AuCu3-type Pt3Y by r2SCAN meta-GGA → modulus of rigidity 76 GPa, Young's modulus 200 GPa
orthorhombic Cu2RbTaTe4 (Ama2) by HSE06 hybrid DFT → theoretical bandgap energy 1.87 eV
Mg4TeSe3 (P-43m) by HSE06 hybrid DFT → volume 28.1 Å³ per atom
orthorhombic Au2Sr (Imma) by r²SCAN+rVV10 → ⟨γ⟩_Wulff 0.869 J/m^2, area fraction of the dominant facet family in the Wulff shape 48 %, flatness of the Wulff construction 1.24, elongation of the equilibrium crystal shape 1, sphericity Ψ of the equilibrium particle shape 0.93, formation energy of a 5 nm nanoparticle -0.587 eV/atom
CuGeON (Pmc21), (011) surface by r²SCAN+rVV10 (remark: may be polar) → surface energy σ 1.16 J/m^2
InGa3N4 (Cm) by r²SCAN+rVV10 → modulus of rigidity 91 GPa, Young's modulus 234 GPa
orthorhombic HfLa2Se5 (Pnma) by r²SCAN+rVV10 → ρ 7.18 g/cc, energy relative to competing phases -24 meV per atom, energy of cohesion 5.66 eV/atom
(111)-oriented cubic GeHfNi2 surface (Fm-3m), no spin by r2SCAN meta-GGA → surface energy σ 1.70 J/m^2
CuCd2AlSe4 (I-4) by r²SCAN+rVV10 → ΔE_f -0.73 eV/atom
orthorhombic CuErPbSe3 (Pnma) by r2SCAN meta-GGA (remark: 4f moments left out) → magnetic moment per atom 0.00 μB/atom
trigonal Cu5Ni4 (P-3m1) by r²SCAN+rVV10 → modulus of rigidity 79 GPa, Young's modulus 208 GPa
alpha-CdP2 by derived from a search for surface states (r²SCAN) → semilocal E_g(surface)/E_g(bulk) 100 %
hexagonal GeTeZr2 (P6_3/mmc) by r²SCAN+rVV10 → modulus of rigidity 48 GPa, Young's modulus 123 GPa
(111)-oriented L12 MnPt3 surface by RPBE → RPBE adsorption energy of C 2.74 eV
hexagonal Rh2Sn2Zn3 (P6_3/mmc) by r2SCAN meta-GGA → modulus of rigidity 28 GPa, Young's modulus 77 GPa
Cu4Al3Sb(SO4)8 (C2/m) by r2SCAN meta-GGA → high-frequency dielectric constant ε_∞ (r2SCAN) 2.77
Fe4Ni5 (I4/mmm), (110) surface by r2SCAN meta-GGA → surface energy σ 2.56 J/m^2
tetragonal GeMnSr (P4/nmm) by r2SCAN meta-GGA → volume 24.1 Å³ per atom [observed: volume = 24.26 Å³/atom (diffraction)]
tetragonal GeLi2PbS4 (I-42m) by r2SCAN meta-GGA → high-frequency dielectric constant ε_∞ (r2SCAN) 6.70
ThNi2Sn2 (P4/nmm), (211) surface, no spin by r2SCAN meta-GGA → surface energy σ 1.34 J/m^2
monoclinic Pt3Si4 (C2/m) by r2SCAN meta-GGA → ΔE_f -0.54 eV/atom
spinel CoFe2O4 (Fd-3m) by r²SCAN+U → lowest E_f (antisite pair) 0.20 eV
(110)-oriented tetragonal InSe2Tl surface by HSE06, as a correction to r²SCAN+rVV10 (remark: about 1.2 eV more on a face of like energy) → HSE06 ionization potential of the most stable surface 4.54 eV, HSE06 electron affinity 3.44 eV
cubic BRh3Zr (Pm-3m) by r²SCAN+rVV10 → volume 13.8 Å³ per atom
Sm2ErGa2 (P4/mbm) by r2SCAN meta-GGA → K_0 64 GPa
monoclinic AgLa4Te3 (P2/c) by r2SCAN meta-GGA → volume 33.7 Å³ per atom
WMoB (Fmmm) by r2SCAN meta-GGA → magnetic moment per atom 0.00 μB/atom
(001)-oriented orthorhombic BiLiO2 surface (Pbcm) by r2SCAN meta-GGA (remark: perhaps lowered by a distortion) → surface energy σ 0.27 J/m^2
SrAlGeH (P3m1) by an optimally tuned hybrid (PBE-based) → tuned short-range exact-exchange admixture 19.4 %, spread Ω of the Wannier function used in the optimal tuning 5.67 Å²
rhombohedral BiNaO6Pb2 (R3) by HSE06 hybrid DFT → theoretical direct gap E_g^dir 2.21 eV, theoretical band gap including spin-orbit coupling 1.56 eV, ρ 8.58 g/cc, energy relative to competing phases 36 meV per atom
tetragonal Cu3Hg2In3Te8 (P-4) by HSE06 hybrid DFT → theoretical direct gap E_g^dir 0.73 eV, theoretical band gap including spin-orbit coupling 0.47 eV
orthorhombic HfN5Y4 (Immm) by DFT-LDA → ⟨γ⟩_Wulff 1.34 J/m^2, flatness of the Wulff construction 1.036, elongation of the equilibrium crystal shape 1.01, sphericity Ψ of the equilibrium particle shape 0.81, formation energy of a 5 nm nanoparticle -1.925 eV/atom